{"formula": "Cd2IP", "sg": "No. 160", "case": "+0.75% biaxial strain parallel to (0001)", "xc": "PET-OMat-S+D3(BJ) (machine-learned potential)", "remark": "without LO-TO splitting", "highest zone-center phonon [cm-1]": 300}
{"formula": "KBe2BO3F2", "sg": "R32", "case": "+1.6% uniaxial strain along [11-20]", "measured": "unstrained KBe2BO3F2 (R32): optical gap 8.45 eV (UV absorption edge)", "xc": "HSE06@PBE", "calculated smallest direct gap [eV]": 8.024}
{"formula": "Cu2ZnO4", "sg": "I41/a", "case": "+0.5% biaxial strain in the (110) plane", "xc": "PBEsol", "energy relative to the unstrained cell [meV/atom]": 0.258, "mean in-plane stress, positive in tension [GPa]": 0.834}
{"formula": "CeYCo6B4", "sg": "P6/mmm", "case": "+3% biaxial strain in the (0001) plane", "xc": "PBE", "density of states within about 0.4 eV of the Fermi level [states/eV per atom]": 0.701}